Calculated properties

rhombohedral ordered InP0.5Sb0.5 (space group R-3m, No. 166) by PBEsol+SOC => theoretical band gap 0.00 eV
orthorhombic ZrTi2NiSi4 (space group Pmm2, No. 25) by PET-OMat-S (machine-learned potential) => volume 15.1 Å³/atom
trigonal GaAl5N4As2 (space group P3m1, No. 156), biaxially strained by +3% in the (0001) plane by PBE => strain normal to the (0001) plane -1.986 %
tetragonal MgMoO4 (space group I4_1/amd, No. 141) by HSE06 => theoretical smallest direct gap 5.111 eV [observed: MgMoO4 (C2/m): band gap = 4.97 eV (single crystal, optical absorption edge)]
hexagonal PbSi (space group P6_3mc, No. 186) by RPBE => theoretical band gap 0.00 eV
rhombohedral Al2PBi (space group R-3m, No. 166) by LDA => formation energy -0.13 eV/atom
cubic Ge2HfTiO6 (space group Fm-3m, No. 225) by PBE (remark: doubtful) => hole mass (harmonic mean over directions) 1.570 m_e
cubic perovskite KCdF3 by SevenNet-0 (machine-learned potential) => bulk modulus 53 GPa
tetragonal ordered CdS0.5Te0.5 (space group P4/mmm, No. 123) by PBE => density 6.399 g/cm³, mean distance to the nearest neighbour 2.922 Å, lattice constant a 4.132 Å, lattice constant c 5.844 Å, mean distance from the Cd site to its 6 nearest neighbours 2.922 Å
fluorite-type Al2Cu, biaxially strained by -1% in the (001) plane by r²SCAN => density of states within about 0.2 eV of the Fermi level 0.268 states/eV per atom, mean Fermi velocity 11.76 10⁵ m/s, energy relative to the unstrained cell 1.683 meV/atom, mean in-plane stress, positive in tension -1.860 GPa
orthorhombic ordered Ge0.3Si0.7 (space group Imm2, No. 44), biaxially strained by -1.6% in the (001) plane by PBEsol => longest distance from Si to its first shell of neighbours 2.379 Å, strain normal to the (001) plane 1.252 %
tetragonal Li2BaTa2O7 (space group I4/mmm, No. 139), under uniaxial strain of -0.75% in the [110] direction by r²SCAN => electron effective mass 0.45 m_e